Calculated properties

According to DFT (r2SCAN), the MgSO4 (110) surface in Cmcm (O-terminated, with S and 2 O beneath) has an E_surf of 0.95 J m-2.

At the hybrid DFT (HSE06) level, the Na2Mn3Cl8 (10-11) surface in R-3m (terminated by a half layer of Cl, with Mn beneath, from the bulk band edges) shows an electron affinity of 2.73 eV.

According to r²SCAN+rVV10, Ge2P2S6 in Pc has a single-layer thickness (outermost atoms, center to center) of 7.40 Å, an interlayer spacing in the crystal of 7.44 Å and a shortest interatomic distance between layers of 3.25 Å.

At the DFT (r2SCAN) level, the Ti3AlC2 MAX phase (10-10) surface (terminated by a half layer of TiAl, with TiC beneath) shows an outward relaxation of surface Ti atoms relative to the slab center of -0.22 Å and an outward relaxation of surface Al atoms relative to the slab center of -0.35 Å.

According to DFT (r2SCAN), the V3Cr2Ga (101) surface in P4/mmm (VCr-terminated, with VGa beneath) has a direction-averaged surface stress (tensile positive) of 1.3 N/m.

According to hybrid DFT (HSE06), the C18H10Cl8CuF4N2S2 (01-1) surface in P-1 (H-terminated, with Cl beneath, from the bulk band edges) has an ionization energy of 6.75 eV.

At the HSE06 on a learned potential's paths level, migration of the calcium vacancy in Ca(N3)2 in Fddd (ion charge: 2, path: the easiest) shows a migration barrier of 1.95 eV.

According to r²SCAN with HSE06 band edges, La on Ba's site in BaZn3Sn4O12 in Im-3 (remark: Its formation energy is below zero at every Fermi level, so either the crystal takes up this defect in bulk, or a competing phase that would limit it isn't listed) has a (+/0) CTL above the VBM of 2.95 eV and a (+/0) CTL below the CBM of 0.01 eV.

According to r²SCAN+rVV10, the Tl2Te3 (001) surface in C2/c (Te-terminated, with Te and Tl beneath, from the bulk band edges) has an electron affinity of 4.30 eV.

At the r²SCAN+rVV10 level, the (011) surface of C5H6O6U in P21/c (ending in half a plane of O over H, from the bulk band edges) shows an ionization energy of 7.81 eV.

At the r²SCAN with HSE06 band edges level, an arsenic antisite on the holmium site (As_Ho) in xenotime-type HoAsO4 (remark: further charges may be stable) shows a number of unpaired electrons outside 4f shells in charge state +2 of 0.00, a number of unpaired electrons outside 4f shells in charge state +1 of 1 and a number of unpaired electrons outside 4f shells in charge state 0 of 0.00.

At the hybrid DFT (HSE06) level, a random alloy of In0.278Bi1.722Se3 in R-3m shows a calculated E_g bowing factor of -1.70 eV.

At the r²SCAN+rVV10 level, BiZr4Te3 in Pmmn shows an interlayer spacing in the crystal of 7.15 Å and a shortest interatomic distance between layers of 3.84 Å.

According to DD-RSH-CAM, Zr on Lu's site in Ba3Lu4O9 in R3 (site 3a at 0 0 0.3) (remark: further charges may be stable) has an E_ZPL (hole capture, initial charge 0) of 5.50 eV, a Franck-Condon shift d_FC for capture of a hole by a center of charge 0 of 0.84 eV, an average phonon energy ⟨ħω⟩ for hole trapping at a defect of charge 0 of 45 meV, a lower bound on the electron–phonon coupling strength (Huang–Rhys S) for hole capture at defect charge 0 of 18.6, a classical activation energy for non-radiative capture of a hole by the defect with charge 0 of 6.49 eV and an emission maximum assuming radiative hole capture by a center of charge 0 of 4.67 eV.

At the PBE0 level, indium substituting for zinc adjacent to an oxygen-site vacancy (In_Zn–V_O) in B4 ZnO shows a binding energy (positive = bound) for (In_Zn-V_O)³⁺ formed from In_Zn⁺ + V_O²⁺ of -1.29 eV and a binding energy (positive = bound) for (In_Zn-V_O)⁺ formed from In_Zn⁺ + V_O⁰ of 0.57 eV.

According to DFT (r2SCAN), the TiTa2C3 (103) surface in Immm (TiTa2C3-terminated, with TiTa2C3 beneath) has a work function of 3.55 eV.

According to r²SCAN+U, the AgV(SO4)2 (10-11) surface in R-3 (terminated by a half layer of VO2, with O beneath, from the bulk band edges) has an ionization energy of 7.00 eV.

According to DFT (r2SCAN), a neutral titanium-site vacancy (V_Ti) in Zn2Ti3O8 in P4332 (Ti-rich conditions) has a formation enthalpy of 13.33 eV.

According to r²SCAN+rVV10, Ba5Hf4S13 in I4/mmm has an energy above the convex hull of 14 meV per atom, an E_coh per atom of 5.72 eV atom⁻¹, a ρ of 5.39 g/cc and a formation energy with SOC of -2.179 eV atom⁻¹.

According to DFT (r2SCAN), the TiNb5C5 (001) surface in C2/m (terminated by a half layer of Nb, with NbC beneath) has an outward relaxation of surface Nb atoms relative to the slab center of -0.22 Å.

At the r²SCAN+rVV10 level, MgPtSe2 in Immm shows an E_f of -0.76 eV atom⁻¹.

At the DFT (r2SCAN) level, a random alloy of Cu2V1.5As0.5O7 in C2/c shows a mean atomic volume of 13.2 A^3/atom.

At the DFT (r2SCAN) level, the (001) surface of LaMnSi in P4/nmm (ending in La over Si) shows a work function of 2.40 eV. Experimentally, LaMnSi (P4/nmm) has a work function of 3.2 eV.

At the hybrid DFT (HSE06) level, the Ca3MgTe4 (201) surface in Cmmm (Te-terminated, with Ca3MgTe2 beneath, from the bulk band edges) shows an electron affinity of 2.66 eV.